According to hybrid DFT (HSE06), zinc phosphorus trisulfide [#2] has a calculated minimum vertical gap between the valence and conduction bands of 3.93 eV. According to DFT-PBE, TiVAlB6 [R3m] has a magnetization M of 0.00 μB/atom. At the AFQMC on cohesion (against r2SCAN) level, Si₂BON₃ [#155] shows an AFQMC correction to E_coh of 0.00 eV per atom. At the DFT-PBE level, Ba₂ScReO₆ [#225] shows a magnetization M of 0.00 μB/atom. According to DFT-PBEsol, SrCaCuH₆ [#186] has a calculated density of 3.61 g/cm³ and an electronic density of states at the Fermi level N(E_F) of 0.31 per eV per atom. According to DFT (r2SCAN), KPbTaTcO6 [F-43m] has a mean atomic volume of 12.7 Å^3/atom. According to hybrid DFT (HSE06), thallium indium disulfide [#166] has a calculated E_g of 1.17 eV. Experiment gives TlInS2 (C2/c) a band gap of 2.2 eV (indirect). At the r2SCAN+rVV10 level, KCuS [Cmcm] shows a mean atomic volume of 26.4 Å^3/atom. At the r2SCAN+U level, Fr₃MnO₄ [#11] shows a mean atomic volume of 24.3 Å^3/atom. At the DFT-PBE level, Tm₄Ag₇In₅ [#215] shows a mean atomic volume of 21.4 Å^3/atom. At the DFT (r2SCAN) level, TlCo₂ScSe₄ [#164] shows a mean atomic volume of 23.9 Å^3/atom. At the DFT (r2SCAN) level, CaRuSi [#129] shows a calculated density of 4.68 g/cm³, a formation energy ΔE_cp relative to the most competing phases of -66 meV/atom, an atomisation energy per atom of 5.07 eV per atom and an electronic density of states at the Fermi level N(E_F) of 0.32 per eV per atom. According to DFT (r2SCAN), SrCdGe [#194] (spin polarization neglected) has a bulk modulus of 44 GPa. At the r2SCAN+U level, K₂Ag₄Cr₃O₁₂ [#63] shows a ΔE_f of -1.42 eV per atom. At the DFT (r2SCAN) level, Co₅Ni₄Be₁₁ [#123] shows a calculated E_g of 0.00 eV. According to DFT (r2SCAN), ZrFe₂P₂ [#62] has a ΔE_f of -0.82 eV per atom. According to r2SCAN+U, Ca₂MnTeO₆ [#14] has a magnetization M of 0.00 μB/atom. At the DFT-PBE level, KVTe₂ [#164] shows a magnetization M of 0.50 μB/atom. At the DFT (r2SCAN) level, Sr₃EuO₄ [#65] shows a bulk modulus of 95 GPa. At the r2SCAN+U+rVV10 level, Cs₆Fe₂Cl₇F₅ [#123] shows a calculated E_g of 2.22 eV. According to r2SCAN+rVV10, AgCuO₂ [#12] has a bulk modulus of 82 GPa. Measurements on AgCuO2 (C2/m) find a bulk modulus of 118.2 GPa (high-pressure X-ray powder diffraction to 36 GPa). At the DFT (r2SCAN) level, yttrium bismuthide [#221] shows a calculated density of 8.43 g/cm³, an atomisation energy per atom of 3.93 eV per atom and an electronic density of states at the Fermi level N(E_F) of 0.70 per eV per atom. At the DFT-PBE level, Ni2TaTe2 [Pnma] shows a mean atomic volume of 20.7 Å^3/atom. In experiments on it, the volume is 19.68 Å³/atom (diffraction). At the DFT (r2SCAN) level, Ba₂Mn₂SnAs₄ [#6] shows a mean atomic volume of 28.7 Å^3/atom.